Calculated properties

We ran MS-PBEl on tetragonal SnTe3 [#129] and found that its calculated energy band gap is 0.00 eV.
When MgZnV2O6 [Amm2] is calculated with DFT-HSE06, the net spin moment is 0.20 μB per atom.
When silicon substituting for gallium (site 2 of 4) in trigonal Ga4Al2P3Sb3 [#156] (substitution level 1/12) is calculated with DFT-r2SCAN (remark: doubtful), the substitutional energy is 1.19 eV.
When MoP2 [Cmc21] is calculated with SOGGA, the N(E) within ~0.4 eV of EF is 0.174 states/eV per atom.
When hexagonal InSn3 [#194] is calculated with DFT-PBEsol, the atomic volume is 26.1 Å3/atom.
We ran MACE-MPA-0 (machine-learned potential) on the (100) surface of ZrCo2As2 [P4/nmm] (5.9 Å film) and found that its E_surf is 1.06 J/m2.
We ran HISS on orthorhombic ScGe2 [#70] and found that its N(E) within ~0.4 eV of EF is 0.323 states/eV per atom.
We ran DFT-PBEsol on monoclinic Pd2Au8Ag [#12] and found that its E_form is -0.07 eV/atom.
We ran DFT-r2SCAN on In substituting for W in a sheet of WSe2 (1 in 12) and found that its conduction band minimum below the vacuum level is 4.85 eV.
We ran DFT-r2SCAN on phosphorus substituting for arsenic in orthorhombic BaInAs [#62] (25% P doping) and found that its N(E) within ~0.4 eV of EF is 0.186 states/eV per atom.
We ran HSE03 on the (100) surface of Hg3STe2 [Cmc21] (20.0 Å film) and found that its E_vac − E_VBM is 5.35 eV.
When a neutral tantalum monovacancy in orthorhombic TaIr5 [#65] (simulation box of 36 atoms) is calculated with DFT-PBEsol, the N(E) within ~0.4 eV of EF is 0.784 states/eV per atom.
We ran DFT-HSE06 on neutral antisite zinc on the titanium sublattice (site 2 of 3) in tetragonal Ti5MoZn4 [#123] (40-atom supercell, elemental reference states) (remark: doubtful: it includes the strain energy of another functional's geometry) and found that its defect formation enthalpy ΔHf is 0.37 eV.
We ran vdW-DF-C09 on nitrogen substituting for sulfur (site 1 of 2) in monoclinic La4PtSeS2 [#10] (substitution level 1/8) (remark: doubtful: it includes the strain energy of another functional's geometry) and found that its substitutional energy is 1.78 eV.
When the orthorhombic TaRh(100) surface [#51] (thickness t = 20.4 Å) is calculated with DFT-HSE06 (remark: doubtful: it includes the strain energy of another functional's geometry), the E_surf is 2.37 J/m2.
We ran DFT-r2SCAN on neutral antisite scandium on the nickel sublattice in rhombohedral Sc2NiZn3 [#166] (simulation box of 24 atoms) and found that its average outward displacement of the defect's nearest neighbors is 0.094 angstrom and its maximum atomic displacement in the host lattice is 0.114 angstrom.
We ran r2SCAN+rVV10 on the orthorhombic Y3Co(001) surface [#62] (thickness t = 15.4 Å) and found that its N(E) within ~0.2 eV of EF is 1.225 states/eV per atom.
When carbon substituting for oxygen (site 1 of 3) in trigonal Ba5Co5O14 [#164] (substitution level 1/14) is calculated with mBEEF, the M_tot per cell is 11 Bohr magnetons and the largest local magnetic moment (spin contribution) is 2.953 Bohr magnetons.
We ran r2SCAN+D3(BJ) on monoclinic AgCl4 [#12] and found that its E_form is -0.32 eV/atom.
We ran DFT-PBEsol on the orthorhombic Fe2Co5Ge(100) surface [#55] (thickness t = 7.3 Å) and found that its E_vac − EF is 4.35 eV.
We ran DFT-HSE06 on Fe substituting for Cu in CuBS2 [I-42d] (1 in 8) and found that its calculated largest energy gap near the Fermi level is 2.081 eV, its calculated energy separation between the highest filled and lowest empty states is 2.081 eV, its M_tot per cell is 3 Bohr magnetons and its largest local magnetic moment (spin contribution) is 2.712 Bohr magnetons. Experiment gives undoped CuBS2 (I-42d) a band gap of 3.61 eV (powder, UV-Vis diffuse reflectance).
When trigonal Sr3RuSb2O6 [#164] is calculated with BLYP (remark: doubtful: it includes the strain energy of another functional's geometry), the E_form is -1.71 eV/atom.
When rhombohedral AlP3 [#166] is calculated with PET-OMAD-S (machine-learned potential), the stiffness matrix element C44 is 29.01 GPa, the polycrystalline Poisson's ratio ν (Hill average) is 0.289, the aggregate compressional wave velocity VP is 6.290 km/s, the polycrystalline transverse sound velocity is 3.428 km/s and the Debye temperature from elastic wave velocities is 448.2 K.
We ran r2SCAN+D3(BJ) on triclinic PtPd3Te2Se6 [#1] and found that its E_form is -0.36 eV/atom.
When Mg substituting for Ba (next to 8 Ba, 4 Ca and 2 Sr) in Ba2SrCa [P4mm] (1 in 16) is calculated with DFT-r2SCAN, the N(E) within ~0.4 eV of EF is 1.339 states/eV per atom.
When a slab model of the (010) surface of PbO2 (~15 Å thick, outermost O replaced by Se) is calculated with DFT-PBEsol, the E_vac − EF is 5.31 eV.
When Li4CuNBr2 [Immm] is calculated with DFT-PBEsol (remark: without LO-TO splitting), the maximum zone-center phonon frequency (no LO-TO splitting) is 756 cm⁻¹.
We ran DFT-PBEsol on tetragonal Sc5Ru4In [#123] and found that its N(E) within ~0.2 eV of EF is 0.625 states/eV per atom.
When hexagonal NbCu2 [#191] is calculated with r2SCAN+D3(BJ)-ATM, the N(E) within ~0.2 eV of EF is 0.275 states/eV per atom and the average vF is 5.826 10⁵ m/s.
When neutral antisite silicon on the bismuth sublattice in a sheet of SiBiTe3 (30-atom supercell, elemental reference states) is calculated with DFT-PBEsol, the defect formation enthalpy ΔHf is 1.15 eV.
We ran r2SCAN+D3(BJ)-ATM on Sr2ZnWO6 [I4/m] and found that its calculated energy band gap is 3.40 eV.
We ran DFT-r2SCAN on ruthenium substituting for indium in hexagonal YInO3 [#185] (substitution level 1/6) and found that its substitutional energy is 3.42 eV.